PBE+D3(BJ) gives a 2D sheet of TiSSe (space group P3m1, trigonal) (3 monolayers) a cleaving energy of 0.6 J m⁻². GGA-PBE predicts that a (11-20)-oriented surface of ZnSiN$_2$ (space group R-3m, rhombohedral) (7.1 Å thick film) has an ionisation energy of 4.6 eV. MACE-MPA-0 (machine-learned potential) gives a (110)-oriented surface of gupeiite (Fe$_3$Si) (7.9 Å thick film) a specific surface energy of 2.2 J m⁻². GGA-PBE predicts that a (111)-oriented surface of fcc Sc (8.1 Å thick film) has a density of states N(E) averaged over approximately E$_F$ ± 0.2 eV of 2.353 states/eV per atom. SevenNet-0 (machine-learned potential) gives ordered Hg$_{0.2}$Zn$_{0.8}$S (space group R3m, rhombohedral) a bulk modulus B$_0$ of 65 GPa. GGA-PBEsol gives ordered Ga$_{0.25}$Al$_{0.75}$As (space group Amm2, orthorhombic) (remark: doubtful) an average ε$_∞$ of 10.61 and an orientationally averaged refractive index in the long-wavelength limit of 3.257. As measured, Ga0.25Al0.75As (alloy, F-43m) has a refractive index of 3.027 (film, at 1550 nm, m-line grating coupling). DFT-LDA predicts that the (110) surface of MnFe2Si (space group Fm-3m) (5.8 Å film) has an average nearest-neighbor distance of 2.323 Å, an extent of the slab's atomic coordinates along the surface normal of 3.965 Å and a min. internuclear distance of 2.280 Å. PET-OMat-S+D3(BJ) (machine-learned potential) predicts that chalcopyrite ZnGeP2 (space group I-42d) has an E$_f$ of -0.2 eV per atom. Experiment gives ZnGeP2 (I-42d) a formation enthalpy of -96.7 kJ/mol. r2SCAN+rVV10 predicts that a (001)-oriented surface of Si (8.2-Å-thick slab passivated with hydrogen) has an ionisation energy of 5.3 eV. rev-vdW-DF2 gives ordered Sn$_{0.5}$Ge$_{0.5}$S (space group Pmc2$_1$, orthorhombic) a mean atomic volume of 23 Å^3/atom. GGA-PBEsol gives KLiTa2O6 (space group C2) a unit-cell edge length a of 5.269 Å, a length of lattice vector b of 9.539 Å and a lattice constant c of 5.482 Å. r2SCAN+D3(BJ)-ATM gives a 2D sheet of MgTiO$_3$ a computed largest gap near E$_F$ of 3.957 eV and a computed energy of the lowest unoccupied state relative to the highest occupied state of 3.957 eV. GGA-PBEsol gives Ti substituting for Sc in Sc$_2$O$_2$S (space group P6$_3$/mmc, hexagonal) (Ti doping level: 25%) a unit-cell edge length a of 3.483 Å, a lattice constant c of 12.31 Å, a mean dopant-site bond length (CN = 4) of 2.062 Å and an atomic volume change ΔΩ/Ω$_0$ of -2.633 %. GGA-PBEsol gives WMoC (space group P21212) a density of states N(E) averaged over approximately E$_F$ ± 0.4 eV of 0.514 states/eV per atom. DFT-LDA gives a (010)-oriented surface of Pb$_5$SSe$_2$Te$_2$ (space group R3m, rhombohedral) (4.4 Å thick film) a CBM depth below vacuum of 3.7 eV. r2SCAN+D3(BJ) predicts that a 2D sheet of O1-CoO$_2$ (space group P-3m1, trigonal) (3 monolayers) has a density of states N(E) averaged over approximately E$_F$ ± 0.2 eV of 0.656 states/eV per atom, a spin polarisation near the Fermi level of -97.55 % and a maximum site-projected spin moment of 0.719 μB. MACE-MPA-0 (machine-learned potential) gives a neutral O-site vacancy (site 1 of 2) in Li$_2$TaNbO$_6$ (space group R3, rhombohedral) (40 atoms per supercell, pure elements as reference) a formation energy E$_f$ of 5.2 eV. RPBE gives Mg substituting for Li in RbLi2H3 (space group P-3m1) (1 in 8) (remark: doubtful: it includes the strain energy of another functional's geometry) an energy of substitution of 1.1 eV. GGA-PBE gives RuIr$_2$NiAl$_4$ (space group R-3m, rhombohedral) a density of states N(E) averaged over approximately E$_F$ ± 0.2 eV of 0.461 states/eV per atom. rev-vdW-DF2 predicts that a sheet of SnGeSe2 (space group Pmc21) (3 layers) (remark: doubtful) has a CBM depth below vacuum of 4.5 eV. GGA-PBE gives tetragonal TlInTe$_2$ (space group I4/mcm, tetragonal) a mean atomic volume of 34 Å^3/atom. As measured, TlInTe2 (I4/mcm) has a volume of 32.28 Å³/atom (diffraction). TPSS predicts that Hf substituting for Nb (site 1 of 2) in TiNb$_2$CN$_2$ (space group Imm2, orthorhombic) (Hf doping level: 10%) has a density of states N(E) averaged over approximately E$_F$ ± 0.4 eV of 0.357 states/eV per atom. HSE06@PBE predicts that ordered ZnS$_{0.5}$Se$_{0.5}$ (space group P-4m2, tetragonal) (+3% biaxial strain in the (001) plane) has a computed largest gap near E$_F$ of 2.326 eV and a computed energy of the lowest unoccupied state relative to the highest occupied state of 2.326 eV. GGA-PBEsol predicts that the (001) surface of Ti3CN2 (space group Immm) (13.5 Å film) has an average nearest-neighbor distance of 2.069 Å, an extent of the slab's atomic coordinates along the surface normal of 11.87 Å and a min. internuclear distance of 2.005 Å. DFT-LDA predicts that a 2D sheet of ordered W$_{0.5}$Mo$_{0.5}$Te$_2$ (space group Pmn2$_1$, orthorhombic) (2 monolayers) has a WF of 4.6 eV. r2SCAN+D3(BJ) gives a 2D sheet of bulk Janus 3R-MoSSe (3 monolayers) an average nearest-neighbor distance of 2.446 Å, a z$_{max}$ − z$_{min}$ of the atomic positions of 15.92 Å and an avg. interlayer spacing of 6.357 Å. optB86b-vdW gives a (010)-oriented surface of TaWSi$_4$ (space group Cmmm, orthorhombic) (16.0 Å thick film) a computed electronic band gap of 0.0 eV. PET-OMat-S (machine-learned potential) predicts that a (110)-oriented surface of HfZrNbN$_3$ (space group I4mm, tetragonal) (6.7 Å thick film) has a specific surface energy of 1.1 J m⁻². GGA-PBEsol predicts that the neutral Ge self-interstitial in 4H-Ge (32-atom simulation cell) (remark: doubtful: the moment doesn't fit the electron count, so bands are partly filled on this k-mesh) has a computed energy of the lowest unoccupied state relative to the highest occupied state of 0.000 eV. PBE+D3 gives ordered In$_{0.5}$Ga$_{0.5}$N (space group P3m1, trigonal) (at a (0001) biaxial strain of -1%, indices referred to the ordered structure's axes) a computed energy of the lowest unoccupied state relative to the highest occupied state of 0.263 eV. DFT-LDA gives SnS$_2$ (space group Fd-3m, cubic) (remark: doubtful: it includes the strain energy of another functional's geometry) an E$_f$ of -0.5 eV per atom. In experiments on SnS2 (P-3m1), the formation enthalpy is -0.577 eV/atom (298 K). r²SCAN predicts that a (11-20)-oriented surface of Ga$_4$P$_2$AsSb (space group R3m, rhombohedral) (6.0 Å thick film) has a computed smallest valence-to-conduction band gap at the same k-point of 0.531 eV.